Q: What does GFN1-xTB (tight binding) give for fluorite-type CoSi$_2$ (Fm$\bar{3}$m, No. 225) (uniaxial strain ∥ [111]: +2.4%) (remark: without LO-TO splitting)?
A: The top optical phonon is 332 cm-1.

Q: What does PBEsol give for NiSi2 (Fm-3m) (remark: without LO-TO splitting)?
A: The top optical phonon is 330 cm-1.

Task: estimate the MACE-MPA-0 (machine-learned potential) result for cubic PbZrO3 (Pm-3m) (remark: without LO-TO splitting).
Answer: top optical phonon 522 cm-1

In the lab, unstrained TiO2 (anatase, I41/amd) shows a highest zone-centre phonon of 639 cm⁻¹ (powder, Raman).
Q: What does Buckingham (force field) give for anatase TiO2 (I41/amd) (+2% biaxial strain in the (001) plane, other dimensions held) (remark: without LO-TO splitting)?
A: The top optical phonon is 738 cm-1.

Q: What does LDA give for trigonal Ge$_3$Pb (P3m1, No. 156) (remark: without LO-TO splitting)?
A: The top optical phonon is 267 cm-1.

Task: estimate the PBE result for a two-dimensional (2D) nanosheet of AlO$_3$Sc (remark: without LO-TO splitting).
Answer: top optical phonon 791 cm-1

Experimentally, unstrained Br3CsGe (R3m) has a highest zone-centre phonon of 160 cm⁻¹ (powder, unpolarised Raman).
Task: estimate the PBE result for rhombohedral perovskite Br$_3$CsGe (biaxially strained by +1% in the (0001) plane) (remark: without LO-TO splitting).
Answer: top optical phonon 174 cm-1

Q: What does PBEsol give for D022 Ga$_3$Ta (remark: without LO-TO splitting)?
A: The top optical phonon is 228 cm-1.

Task: estimate the Tersoff (force field) result for rhombohedral CSi$_3$ (R3m, No. 160) (uniaxial strain ∥ [0001]: -1%) (remark: without LO-TO splitting).
Answer: top optical phonon 887 cm-1

Q: What does PBE give for Sc3Al2N5 (I4/mmm) (remark: without LO-TO splitting)?
A: The top optical phonon is 774 cm-1.

Q: What does PET-OMat-S (machine-learned potential) give for trigonal HfNPbSb (P3m1, No. 156) (remark: without LO-TO splitting)?
A: The top optical phonon is 602 cm-1.

Q: What does r²SCAN give for Pd5CaSe (P4/mmm) (remark: without LO-TO splitting)?
A: The top optical phonon is 229 cm-1.

Task: estimate the PET-MAD-S 1.6 (machine-learned potential) result for cubic AgAlZn$_2$ (F$\bar{4}$3m, No. 216) (remark: without LO-TO splitting).
Answer: top optical phonon 213 cm-1

Task: estimate the PET-MAD-S 1.6 (machine-learned potential) result for trigonal Cd$_3$SeTe$_2$ (P3m1, No. 156) (uniaxial strain ∥ [0001]: -2.4%) (remark: without LO-TO splitting).
Answer: top optical phonon 179 cm-1

Q: What does PET-OMat-S (machine-learned potential) give for cubic MnRu (Pm$\bar{3}$m, No. 221) (remark: without LO-TO splitting)?
A: The top optical phonon is 221 cm-1.

Q: What does PBEsol give for W3SnC (Pm-3m) (remark: without LO-TO splitting)?
A: The top optical phonon is 679 cm-1.

Q: What does MACE-MPA-0 (machine-learned potential) give for monoclinic Ge$_2$HfS$_8$Zr (P2, No. 3) (remark: without LO-TO splitting)?
A: The top optical phonon is 419 cm-1.

Q: What does LDA give for MnSe (P63/mmc) (remark: not the ground state; without LO-TO splitting)?
A: The top optical phonon is 220 cm-1.

Q: What does PBE give for monoclinic AlIn$_2$N$_4$Sc (P2/m, No. 10) (biaxially strained by -1% in the (001) plane) (remark: without LO-TO splitting)?
A: The top optical phonon is 629 cm-1.

Q: What does PET-OMat-S (machine-learned potential) give for monoclinic GeSi$_3$Ti$_3$V (Pm, No. 6) (remark: without LO-TO splitting)?
A: The top optical phonon is 441 cm-1.

As measured, unstrained AsGa (F-43m) has a highest zone-centre phonon of 268.2 cm⁻¹ (far-infrared ellipsometry).
Task: estimate the MACE-MPA-0 (machine-learned potential) result for zinc-blende AsGa (F$\bar{4}$3m, No. 216) (uniaxial strain ∥ [111]: +1%) (remark: without LO-TO splitting).
Answer: top optical phonon 246 cm-1

Experimentally, unstrained SnO2 (P42/mnm) has a highest zone-centre phonon of 781 cm⁻¹ (Raman).
Task: estimate the PBEsol result for rutile SnO2 (P42/mnm) (+1.5% biaxial strain in the (110) plane) (remark: without LO-TO splitting).
Answer: top optical phonon 710 cm-1

Task: estimate the PET-OMAD-S (machine-learned potential) result for a sheet of MoS2 (on the lattice of MoSe2) (remark: without LO-TO splitting).
Answer: top optical phonon 441 cm-1

Q: What does SevenNet-l3i5 (machine-learned potential) give for trigonal CoNiRuSi$_6$ (P3m1, No. 156) (remark: without LO-TO splitting)?
A: The top optical phonon is 406 cm-1.

Q: What does PBE give for orthorhombic N$_2$OSi$_2$ (Cmc2$_1$, No. 36) (at a pressure of 15 GPa) (remark: without LO-TO splitting)?
A: The top optical phonon is 1055 cm-1.

Task: estimate the PBE result for orthorhombic AgAlCu$_2$ (Cmmm, No. 65) (remark: without LO-TO splitting).
Answer: top optical phonon 258 cm-1

When LiCoO2 (R-3m) is measured, the highest zone-centre phonon is 594 cm⁻¹ (powder, Raman mapping).
Q: What does PET-MAD-S 1.6 (machine-learned potential) give for layered LiCoO2 (R-3m) (remark: without LO-TO splitting)?
A: The top optical phonon is 601 cm-1.

Q: What does PET-MAD-S 1.6 (machine-learned potential) give for Y2ScGaN4 (P2/m) (remark: without LO-TO splitting)?
A: The top optical phonon is 624 cm-1.

Q: What does PBE give for cubic Cs$_2$CuI$_6$In (Fm$\bar{3}$m, No. 225) (at a pressure of 1 GPa) (remark: without LO-TO splitting)?
A: The top optical phonon is 121 cm-1.

Task: estimate the Tersoff (force field) result for cubic ordered Si$_{0.125}$Ge$_{0.875}$ (P$\bar{4}$3m, No. 215) (+1.6% (111) biaxial strain, out-of-plane dimension fixed) (remark: without LO-TO splitting).
Answer: top optical phonon 400 cm-1

Task: estimate the LDA result for trigonal AlN$_3$ScY (P3m1, No. 156) (uniaxial strain ∥ [1$\bar{1}$00]: +1.2%) (remark: without LO-TO splitting).
Answer: top optical phonon 668 cm-1

Task: estimate the GFN1-xTB (tight binding) result for rhombohedral As$_2$Ga$_5$P$_2$Sb (R3m, No. 160) (remark: without LO-TO splitting).
Answer: top optical phonon 334 cm-1